PET-OMat-S (machine-learned potential) run on Y6CoBi2 [P-62m] finished: volume = 28 Å^3/atom
r²SCAN run on CrRu2 [#62] finished: volume = 13 Å^3/atom
r²SCAN run on Pd4AuIn3 [#123] finished: volume = 17 Å^3/atom
r²SCAN run on BaSr3Sb2O [#107] finished: volume = 32 Å^3/atom
PET-OMat-S (machine-learned potential) run on InAlPSb [R3m] finished: volume = 28 Å^3/atom
r²SCAN run on IrAsTe [#29] finished: volume = 20 Å^3/atom
r²SCAN run on CuFeSb [R3m] finished: volume = 17 Å^3/atom
GAM run on Mg4Au6InHg [P2/m] finished: volume = 20 Å^3/atom
PBEsol+D3(BJ) run on B1 SrTe finished: volume = 34 Å^3/atom
PBEsol run on Hf2Cu2SnSiAsP [#24] finished: volume = 16 Å^3/atom
PBEsol run on CaCdNb4O12 [C2/m] finished: volume = 13 Å^3/atom
HSE06 run on RbF2 [#139] finished: volume = 20 Å^3/atom
r2SCAN+SOC run on Y3PtGa3Sn2 [#189] finished: volume = 22 Å^3/atom
r²SCAN run on CaZn2Al2 [#139] finished: volume = 19 Å^3/atom
PET-MAD-S 1.6 (machine-learned potential) run on Cu2ZnGeTe4 [#5] finished: volume = 27 Å^3/atom
PBEsol run on TaMoC2 [#3] finished: volume = 11 Å^3/atom
HSEsol run on Ca6CuPd2Au3 [#65] finished: volume = 22 Å^3/atom
PBEsol run on CaYRh4Sn2 [P-6m2] finished: volume = 19 Å^3/atom
PBEsol run on Ba3SiCl2 [#71] finished: volume = 34 Å^3/atom
PBEsol run on PtPdNi6 [#25] finished: volume = 12 Å^3/atom
HSE06 run on Hf2Ni2GaBi [I-42d] finished: volume = 18 Å^3/atom
r2SCAN+D3(BJ) run on RhIr2Te6 [#12] finished: volume = 24 Å^3/atom
EAM (force field) run on Fe3CoPtNi3 [Pmm2] finished: volume = 11 Å^3/atom
r²SCAN run on Ni2Al3 [#139] finished: volume = 12 Å^3/atom
SevenNet-0 (machine-learned potential) run on Ag2HgSiOTe3 [#8] finished: volume = 28 Å^3/atom
PET-OMat-S (machine-learned potential) run on FeRu3CoNi2 [#38] finished: volume = 12 Å^3/atom
MACE-MPA-0 (machine-learned potential) run on InSb3Se6 [#11] finished: volume = 31 Å^3/atom
r²SCAN run on Y4HfZrC6 [#12] finished: volume = 15 Å^3/atom
PET-OMat-S (machine-learned potential) run on Sr2CuWO6 [#87] finished: volume = 13 Å^3/atom; vs expt.: volume 12.40 Å³/atom (diffraction)
r²SCAN run on TiV3N4 [#221] finished: volume = 9 Å^3/atom
PBEsol run on InGa3Al4SbAs7 [P1] finished: volume = 24 Å^3/atom
r²SCAN run on Nb3VAu2 [#38] finished: volume = 17 Å^3/atom